Computed values

With vdW-DF3-opt1, we obtain for ordered Hf0.25Ti0.75S2 [R-3m] (remark: doubtful: the gap is so narrow that the bands may be crossed or inverted) a theoretical band gap of 0.0 eV. With MS1, we obtain for ordered In0.25Ga0.75Ni [R-3m] a theoretical band gap of 0.0 eV. Calculations on In4GaB2Sb7 [Imm2] with HSEsol yield a theoretical band gap of 0.0 eV. Calculations on PbGe9 [I-4m2] (+1% biaxial strain in the (100) plane, other dimensions held) with GGA-PBEsol yield a theoretical band gap of 0.0 eV. Calculations on BiNa2LaS4 [P-1] (ε_[001] = -1%, uniaxial) with GGA-PBEsol yield a theoretical band gap of 2.4 eV. With HSE06+D3, we obtain for phosphorus (P) [R-3m] (ε_[0001] = +1.2%, uniaxial) a theoretical band gap of 3.8 eV. Experimentally, unstrained P (black phosphorus (orthorhombic layered), Cmce) has a band gap of 0.29 eV (2 K, photoluminescence). Calculations on Au3RuMg4 [P4/mmm] with LDA (VWN) yield a theoretical band gap of 0.0 eV. With HSE06, we obtain for In4N3P [Cm] a theoretical band gap of 0.2 eV. Calculations on langasite-type Fe3Sr3Si2SbO14 (FM configuration) with HSE06 yield a theoretical band gap of 3.7 eV. Calculations on InAuSb [I4mm] with HSE06 yield a theoretical band gap of 0.0 eV. Calculations on CaMg5As4 [P-3m1] with HSEsol yield a theoretical band gap of 1.6 eV. With HSE06, we obtain for Ca2Cs2PAs [P4mm] a theoretical band gap of 2.3 eV. With GGA-PBEsol, we obtain for AlCa2Ba [Cmcm] a theoretical band gap of 0.0 eV. Calculations on NaBBr4 [Cmcm] with HSE06@PBE yield a theoretical band gap of 5.4 eV. Calculations on CrN [I4/mmm] with LDA yield a theoretical band gap of 0.0 eV. Calculations on Ca2PtRhSi2 [P21/m] (-0.75% biaxial strain in the (001) plane) with GGA-PBEsol yield a theoretical band gap of 0.0 eV.